LiMg6MnO8 (P4/mmm); PBEsol; net magnetization 0.25 μ_B/atom
WMoC (P3m1), uniaxial [1-100] strain of -1.5%; LDA; DOS near E_F (about ±0.2 eV) 0.468 states/eV per atom; avg. Fermi velocity v_F 6.583 10⁵ m/s
BaB6 (Pm-3m); PET-OMAD-S+D3(BJ) (machine-learned potential); lowest ω_opt(Γ) (< 0 if imaginary) 240.8 1/cm
NiCoSi2 (P4/mmm); PBE; DOS near E_F (about ±0.2 eV) 0.562 states/eV per atom; avg. Fermi velocity v_F 3.926 10⁵ m/s
cubic SrF2 (Fm-3m), (110) in-plane biaxial strain of +2%; LDA; lowest ω_opt(Γ) (< 0 if imaginary) 212.3 1/cm
MnFe2CoNi8 (Pmm2), -2.4% uniaxial strain along [010]; PET-OMat-S (machine-learned potential); atomic volume 11.0 Å3/atom
Na5LiS6 (Amm2); PBEsol; formation energy from the elements -0.85 eV atom⁻¹
FeCoPt2 (F-43m); PBEsol; DOS near E_F (about ±0.2 eV) 1.090 states/eV per atom; avg. Fermi velocity v_F 2.554 10⁵ m/s; spin polarisation of the electronic states near the Fermi level -49.84 %; maximum atom-resolved spin moment 3.019 μB
Sr3Ni2O5 (Immm), (100) in-plane biaxial strain of +1.2%; rigid-ion Morse (force field) (remark: doubtful: it relaxed to a cell whose proportions differ from the given one's by over 8%); strain energy 3.679 meV/atom; average of the two in-plane principal stresses (tension taken as positive) 3.279 GPa
ScCuSTe (Pmm2), uniaxial [001] strain of -1%; r2SCAN; distance from sulfur to the furthest atom in its first coordination sphere 2.441 Å
MoReS2Te2 (Pm), at 2 gigapascals; r2SCAN+rVV10 (remark: doubtful: the average over energy may be far from the value at the Fermi level itself, and can even change the other way); DOS near E_F (about ±0.4 eV) 0.198 states/eV per atom
ordered In0.125Ga0.875Se (P3m1), (0001) in-plane biaxial strain of -3%; PBE+D3(BJ); atomic volume 24.0 Å3/atom
VHfSSe3 (P3m1); PBE+D3(BJ); DOS near E_F (about ±0.2 eV) 0.311 states/eV per atom; spin polarisation of the electronic states near the Fermi level 63.34 %; maximum atom-resolved spin moment 1.139 μB
TaN (P6_3mc); PET-MAD-S 1.6 (machine-learned potential); atomic volume 12.9 Å3/atom; vs observed: TaN (P6/mmm): volume 11.28 Å³/atom (diffraction)
TaGe (F-43m); PBE; mass density 8.402 g/cm3; average nearest-neighbour interatomic distance 2.534 Å; cell parameter a 5.853 Å; avg. NN distance at the Ta site (4 neighbors) 2.534 Å
CoRhPdSn (F-43m), at 15 gigapascals; PBE; calculated bandgap 0.00 eV
SrTl (Pm-3m); LDA (remark: without LO-TO splitting); maximum zone-center phonon frequency (no LO-TO splitting) 98 1/cm
SnO2 (P6222), on the lattice of TiO2; mBJ; average electron effective mass 0.52 m_e; vs observed: unstrained SnO2 (P42/mnm): electron mass 0.3 m_e (density-of-states)
Zr3S2Se4, nanosheet; HSE06; calculated bandgap 1.34 eV
Li2NiCo3O8 (R3m), at 1.5 gigapascals; PBE; DOS near E_F (about ±0.4 eV) 0.570 states/eV per atom; spin polarisation of the electronic states near the Fermi level 19.06 %; maximum atom-resolved spin moment 1.507 μB
ZnCrF6 (R-3); PBEsol; calculated bandgap 0.00 eV
BiIn2SbTe6, nanosheet, uniaxial strain of +2% parallel to the shortest primitive vector; PBE (remark: doubtful); valence band maximum below the vacuum level 5.20 eV
FeSb (Cmcm); PBEsol; atomic volume 16.8 Å3/atom
Ba2TiPbO6 (Amm2); mBJ; calculated bandgap 1.19 eV